* PbMg2SeTe2 [Imm2, No. 44]: HSE06@PBE theoretical minimum vertical band gap 2.169 eV
* MnSe [P63/mmc, No. 194], +1.2% biaxial strain in the (11-20) plane: DFT-PBEsol (remark: not the ground state) average volume per atom 17.7 Å^3/atom [experiment: unstrained MnSe (P63mc): volume 24.70 Å³/atom (diffraction)]
* Hf2ZrNbO8 [Pmm2]: DFT (LDA) (remark: doubtful) density of electronic states g(E) within roughly 0.4 eV on either side of the Fermi level 0.307 states/eV per atom
* Cs2AgGaCl6 [P-3m1], +0.8% uniaxial strain along [0001]: DFT-PBE (remark: doubtful) hole effective mass (harmonic mean over directions) 4.707 m₀